First-principles data

compound & space group & system & experiment & method & remark & result \\
\hline
AgCd2BO4 & I-42m & on the lattice of AgZn2BO4 & - & DFT-r2SCAN & - & lowest optical phonon at the zone centre (negative if imaginary) -119.8 cm⁻¹ \\
BiZnAgO$_4$ & I-4 & - & - & DFT-PBEsol & - & formation energy -0.72 eV/atom \\
HgPb$_3$Se$_3$Te & R3m & - & - & DFT-PBEsol & doubtful: the cell is unstable against strain in DFT & elastic constant C11 58.33 GPa; elastic constant C12 63.72 GPa; elastic constant C13 44.32 GPa; elastic constant C33 71.85 GPa; elastic constant C44 -7.97 GPa \\
Zr$_3$GeO$_8$ & I-42m & +2% biaxial strain in the (110) plane, other dimensions held & - & DFT-r2SCAN & without LO-TO splitting & highest zone-center phonon frequency 739 cm-1 \\
rock-salt HgSe & Fm-3m & - & HgSe (F-43m): volume 27.98 Å³/atom (diffraction) & DFT-PBEsol & - & volume 22.8 Å³/atom \\
ordered AlP$_{0.6}$As$_{0.4}$ & I-4m2 & - & - & SOGGA & - & formation energy -0.42 eV/atom \\
Sc$_3$GeTe$_2$ & P-3m1 & on the lattice of Y3GeTe2 & - & DFT-r2SCAN & - & resistivity times mean free path, ρλ (along c) 28.98 10⁻¹⁶ Ω m² \\
rock-salt barium monotelluride & Fm-3m & - & volume 42.62 Å³/atom (diffraction) & OFR2 & - & volume 42.0 Å³/atom \\
AgNb$_5$ & Cmmm & -3% uniaxial strain along [100] & - & HSEsol & - & volume 17.1 Å³/atom \\
Er3InO & Pm-3m & on the lattice of Sc3InO & - & r²SCAN+SOC & - & computed band gap 0.00 eV \\
ZnLi$_2$Si & F-43m & - & - & mTASK & - & mean electron effective mass 0.45 m_e \\
NiAl4 & R-3m & - & - & SevenNet-l3i5 (machine-learned potential) & - & formation energy -0.19 eV/atom \\